First-principles data

| crystal | space group | case | experiment | functional | result |
|---|---|---|---|---|---|
| Nb2MnAu9 | P4/mmm | - | - | PBEsol+DMFT | largest persistent d-electron local moment in the paramagnet 3.827 μ_B; maximum equal-time d-shell moment 3.889 μ_B |
| CaCoGe | P4/nmm | at 6 GPa | - | DFT-PBEsol | V/N 17.0 Å3/atom |
| MnB₄ | No. 58 | +1.5% [001] uniaxial strain | unstrained MnB4 (C2/m): volume 7.33 Å³/atom (diffraction) | MACE-MPA-0 (machine-learned potential) | V/N 7.3 Å3/atom |
| VMo8 | I4/mmm | - | - | PET-OMat-S (machine-learned potential) | bulk modulus B0 243 GPa |